Computed values

Formula & Symmetry & Case & Theory & Volume per atom [Å³ per atom] & experimental value \\
\hline
BaCd2CSe & P3m1 & +1% biaxial strain in the (0001) plane & PBE & 24.7 & - \\
Cs$_{3}$MnFe$_{2}$F$_{9}$ (cesium manganese iron fluoride) & P6$_{3}$/mmc & - & PBE+U & 17.3 & - \\
MgZn2O3 & Cm & Cm order with 50% unlike pairs & SevenNet-l3i5+D3(BJ) (machine-learned potential) & 12.1 & - \\
AlGaO$_{3}$ (aluminum gallium oxide) & Cm & - & PET-OMAD-S+D3(BJ) (machine-learned potential) & 9.8 & - \\
V2O5 & I4/mmm & at 5 GPa & PET-OMat-S (machine-learned potential) & 15.4 & V2O5 (Pmmn) at ambient pressure: volume 12.80 Å³/atom (292 K, diffraction) \\
Ru3Pb2Se2 & R-3m & - & MACE-MPA-0 (machine-learned potential) & 20.4 & - \\
intermetallic MnFeNi$_{6}$ & P4/mmm & (100) plane strained biaxially by +1% & PBE & 11.4 & - \\
fcc copper & - & - & SevenNet-l3i5 (machine-learned potential) & 11.8 & volume 11.58 Å³/atom (diffraction) \\
cubic titanium trialuminide & - & - & LDA & 15.0 & - \\
fcc nickel & - & - & PBE & 10.9 & volume 10.94 Å³/atom (293 K, diffraction) \\
Ba2HfTiO6 & Pmm2 & - & PBEsol & 13.6 & - \\
chalcopyrite lithium indium diselenide & - & - & SevenNet-0 (machine-learned potential) & 27.1 & - \\